DFT results

- Pb3GeSe4 (space group P4/mmm, #123): DFT-r2SCAN atomic volume 27.9 A^3/atom
- AlGaAsSb (space group P3m1, #156): PBE+D3(BJ) atomic volume 25.7 A^3/atom
- Fe2PtNi intermetallic (space group I4/mmm, #139): DFT-PBE atomic volume 12.8 A^3/atom
- aluminum indium nitride AlIn5N6 (space group Cm, #8): DFT-PBE atomic volume 15.0 A^3/atom
- Ta3Al5 intermetallic (space group Pmmm, #47): PET-OMAD-S (machine-learned potential) atomic volume 16.0 A^3/atom
- hafnium zirconium carbide HfZr3C4 (space group Pm-3m, #221): DFT-PBEsol atomic volume 12.6 A^3/atom
- titanium dioxide (space group Pnma, #62), -1% equibiaxial strain in (010): DFT-PBE atomic volume 16.8 A^3/atom [measured: unstrained TiO2 (P42/mnm): volume 10.41 Å³/atom (diffraction)]
- BNbC2 (space group P3m1): DFT-r2SCAN atomic volume 10.3 A^3/atom
- lithium arsenate (space group Pmn21, #31), +1.5% equibiaxial strain in (001): DFT-PBE atomic volume 11.1 A^3/atom
- TiHfLaLiO6 (space group F-43m, #216), pressure: 2.5 GPa: DFT-PBE atomic volume 12.5 A^3/atom
- HfZr2TiSe8 (space group Pmm2): MACE-MPA-0 (machine-learned potential) atomic volume 22.7 A^3/atom
- α-tungsten(VI) oxide (space group P4/ncc, #130): DFT-PBE atomic volume 14.2 A^3/atom [measured: volume 13.74 Å³/atom (diffraction)]
- cadmium mercury sulfide Cd2HgS3 (space group Imm2, #44), -2.25% equibiaxial strain in (001): MACE-MPA-0+D3(BJ) (machine-learned potential) atomic volume 25.3 A^3/atom
- Hf2Cd intermetallic (space group I4/mmm, #139): PET-OMat-S (machine-learned potential) atomic volume 22.1 A^3/atom
- barium titanium tin oxide Ba2TiSnO6 (space group P4/mmm, #123), +2% [001] uniaxial strain: DFT-PBE atomic volume 14.0 A^3/atom
- TiSi4C5 (space group R3m, #160): PET-OMat-S (machine-learned potential) atomic volume 11.0 A^3/atom
- NiCoGeSi (space group Pmm2, #25), -2.25% [100] uniaxial strain: DFT-PBEsol atomic volume 11.8 A^3/atom
- NiAl2 intermetallic (space group I4/mmm, #139): DFT-PBEsol atomic volume 13.1 A^3/atom
- TiSi3O8 (space group I-42d, #122), ordered I212121 structure: MACE-MPA-0 (machine-learned potential) atomic volume 18.8 A^3/atom
- vanadium(II) bromide (space group P-3m1, #164): PET-OMat-S+D3(BJ) (machine-learned potential) (remark: not the ground state) atomic volume 24.7 A^3/atom
- scandium yttrium nitride ScYN2 (space group P4/mmm, #123): DFT-r2SCAN atomic volume 13.1 A^3/atom
- lithium niobium selenide Li2NbSe2 (space group P-4m2, #115), +2.4% equibiaxial strain in (001): DFT-PBEsol atomic volume 20.6 A^3/atom
- BaSrPt10 intermetallic (space group P6/mmm, #191): PET-MAD-S 1.6 (machine-learned potential) atomic volume 19.0 A^3/atom
- tantalum aluminum carbide Ta3AlC2 (space group P63/mmc, #194), -2.25% [0001] uniaxial strain: DFT-PBEsol atomic volume 12.9 A^3/atom [measured: unstrained Ta3AlC2 (P63/mmc): volume 13.18 Å³/atom (293 K, diffraction)]
- ε-iron monosilicide (space group P213, #198), pressure: 8 GPa: PET-OMAD-S (machine-learned potential) atomic volume 10.3 A^3/atom
- cubic lanthanum dihydride: DFT (LDA) atomic volume 14.3 A^3/atom [measured: volume 15.00 Å³/atom (diffraction)]
- Co3NiCu4 intermetallic (space group C2, #5): DFT-PBEsol atomic volume 10.8 A^3/atom
- chalcopyrite MgSiAs2 (space group I-42d): PW91 atomic volume 24.1 A^3/atom
- SnGe3O8 (space group C2/m), +0.5% biaxial strain in the (001) plane: SevenNet-0 (machine-learned potential) atomic volume 10.5 A^3/atom
- Ga5P3As2 (space group R3m, #160): PET-OMat-S (machine-learned potential) atomic volume 22.0 A^3/atom
- scandium aluminum arsenide Sc2AlAs3 (space group P-6m2, #187): MACE-MPA-0 (machine-learned potential) atomic volume 20.3 A^3/atom
- rubidium silver titanium fluoride Rb2AgTiF6 (space group Fm-3m, #225): DFT-PBEsol atomic volume 16.4 A^3/atom